BiCdS2Cl (Pnma): theory against experiment

Volume: lab: 23.76 Å³/atom (293 K, diffraction) | calculated: MACE-MPA-0+D3(BJ) (machine-learned potential) 23.52 Å³/atom; DFT (PBEsol) 23.23 Å³/atom; r²SCAN+D3 23.59 Å³/atom; DFT (r2SCAN) 24.18 Å³/atom; DFT (PBE) 24.85 Å³/atom; PET-OMat-S (machine-learned potential) 24.9 Å³/atom; r²SCAN+rVV10 23.57 Å³/atom; SevenNet-0 (machine-learned potential) 25.05 Å³/atom; DFT (LDA) 22.8 Å³/atom